First-principles data

Fe2P2O7 (space group P21/c) | PBEsol | highest spin moment of any atom 3.469 μB
AgAs5Ba8 (space group I-4, #82), Ge replacing As (site 1 of 2), 5% Ge | MS1 (remark: doubtful: differences from other cells or methods may come from unequal k-meshes, smearings or other settings) | highest spin moment of any atom 0.256 μB
Hf2S4Se2V (space group C2/m, #12), two-dimensional crystal, 2 layers | HSE06+D3(BJ) | highest spin moment of any atom 1.130 μB
NO19V8 (space group P1, #1) | revTPSS | highest spin moment of any atom 0.522 μB
ordered VW0.5Mo0.5Te4 (space group P3m1, #156) | r2SCAN | highest spin moment of any atom 1.255 μB
CaMg5P4 (space group P-3m1, #164), neutral P vacancy (next to 3 Ca and 4 Mg), 40-atom cell | r2SCAN | highest spin moment of any atom 0.056 μB
Ca3Co2O6 (space group R-3c, #167) | SCAN+rVV10 | highest spin moment of any atom 2.927 μB; vs experiment: ordered moment = 5.1 μB (rhombohedral, single crystal, for Co, single-crystal magnetization)
O6Ru2Sr (space group P-31m, #162), Cl replacing O, 1 in 18 | r2SCAN (remark: doubtful) | highest spin moment of any atom 1.589 μB
Rb2NiBi2 (space group Cmcm) | r2SCAN | highest spin moment of any atom 0.086 μB
NiGeO3 (space group R-3), (11-20) surface, 7.4 Å film | HSE03 | highest spin moment of any atom 1.743 μB
scheelite-type lutetium vanadate (space group I41/a, #88), C replacing O, 1 in 16 | r2SCAN (remark: doubtful: differences from other cells or methods may come from unequal k-meshes, smearings or other settings) | highest spin moment of any atom 0.906 μB
CrF6La (space group Fm-3m, #225), (001)-oriented surface, 8.4 Å film | PBEsol+U | highest spin moment of any atom 2.803 μB
PbSb2O6-type manganese(II) antimonate | N12 | highest spin moment of any atom 4.487 μB; vs experiment: MnSb2O6 (P321): ordered moment = 4.12 μB (for Mn, 6 K, neutron powder diffraction)
Cu3O4Ti (space group P2/m, #10) | r2SCAN+D3(BJ) | highest spin moment of any atom 0.641 μB
F6MoNa (space group Fm-3m, #225), (001)-oriented surface, 8.4 Å film | r2SCAN | highest spin moment of any atom 0.584 μB
åkermanite-type CuO7Si2Sr2 | r2SCAN+D4 | highest spin moment of any atom 0.708 μB
RuAl2 (space group I4/mmm), Pb substituting for Ru, 4.17% Pb | PBEsol | highest spin moment of any atom 0.000 μB
AsBiCoO5 (space group P-1, #2) | SCAN+rVV10 | highest spin moment of any atom 2.702 μB
FeMg6MnO8 (space group P4/mmm, #123) | HSE06 | highest spin moment of any atom 4.530 μB
Cs2RbFeF6 (space group Fm-3m), (110) surface, 6.5 Å film | PBEsol | highest spin moment of any atom 3.989 μB
CrSeBr (space group Pmmn) | LDA | highest spin moment of any atom 2.721 μB
Fe2K6O5 (space group Cm, #8) | LDA+U | highest spin moment of any atom 3.655 μB
VH4O2Cl2 (space group C2/m) | LDA (remark: not the ground state) | highest spin moment of any atom 3.058 μB
CrF8Mn2Sr (space group Cmmm, #65) | PBEsol (remark: not the ground state) | highest spin moment of any atom 4.328 μB
O7PV3 (space group R3m, #160), (11-20)-oriented surface, 8.0 Å film | r2SCAN | highest spin moment of any atom 1.648 μB
CaI2 (calcium diiodide) (space group R-3m, #166), S replacing I, 1 in 24 | B1WC (remark: doubtful: differences from other cells or methods may come from unequal k-meshes, smearings or other settings) | highest spin moment of any atom 0.465 μB
FePO4 (space group P-1), neutral Fe vacancy, 36-atom cell | HLE16 | highest spin moment of any atom 4.024 μB
Ca6OSi2 (space group P21/c, #14), Hf replacing Ca (site 1 of 3), 1 in 24 | r2SCAN (remark: doubtful) | highest spin moment of any atom 0.276 μB
FeGeRuTi (space group F-43m, #216), (110)-oriented surface, 4.2 Å film | r2SCAN+rVV10 (remark: doubtful) | highest spin moment of any atom 2.420 μB
Co3Pd (space group P4/mmm, #123) | HSE06 | highest spin moment of any atom 2.139 μB
trirutile nickel(II) antimonate, (100)-oriented surface, 9.3 Å film | HISS | highest spin moment of any atom 1.781 μB
HfZrV2Se8 (space group C2/m) | HSE12s | highest spin moment of any atom 1.843 μB